Bi2CsO5Rb (P1, No. 1); PBEsol; volume per atom: 22.7 Å3/atom
Ag2Al6MoNi (Amm2, No. 38); r2SCAN; volume per atom: 14.9 Å3/atom
GeSi7 (R-3m, No. 166), +2.4% biaxial strain in the (0001) plane; SevenNet-l3i5 (machine-learned potential); volume per atom: 24.1 Å3/atom
Ga5P3As2 (C2), -1% biaxial strain in the (010) plane; CHGNet 0.3.0 (machine-learned potential); volume per atom: 21.7 Å3/atom
C2NiSc (P4/nmm, No. 129); rev-vdW-DF2; volume per atom: 10.2 Å3/atom
Cu2Rh5 (Immm, No. 71), -1.2% uniaxial strain along [001]; r2SCAN; volume per atom: 13.1 Å3/atom
Li3Y3AgCuZn (P-6); r2SCAN; volume per atom: 21.4 Å3/atom
CdMoF6 (R-3), -1.6% biaxial strain in the (0001) plane; r2SCAN; volume per atom: 14.4 Å3/atom
C3GeHf5Ta (P3m1, No. 156); PBEsol; volume per atom: 15.8 Å3/atom
B2 CoFe, +4.5% biaxial strain in the (110) plane; BEEF-vdW; volume per atom: 12.3 Å3/atom; vs expt.: unstrained CoFe (Pm-3m): volume = 11.66 Å³/atom (diffraction)
Rh5InAl4 (P4/mmm); PET-OMAD-S (machine-learned potential); volume per atom: 13.7 Å3/atom
tetragonal strontium molybdate(IV); vdW-DF2; volume per atom: 13.5 Å3/atom
RhTi5 (C2/m, No. 12); MACE-MPA-0 (machine-learned potential); volume per atom: 16.3 Å3/atom
BaAuN (C2/c); PBEsol; volume per atom: 22.2 Å3/atom
BeSe2 (Pa-3, No. 205), at 2 GPa; HSE06; volume per atom: 16.6 Å3/atom
Ba2SiO4 (barium orthosilicate) (P21/m, No. 11), -1.2% biaxial strain in the (100) plane; r2SCAN; volume per atom: 17.5 Å3/atom; vs expt.: unstrained Ba2SiO4 (Pnma): volume = 15.84 Å³/atom (diffraction)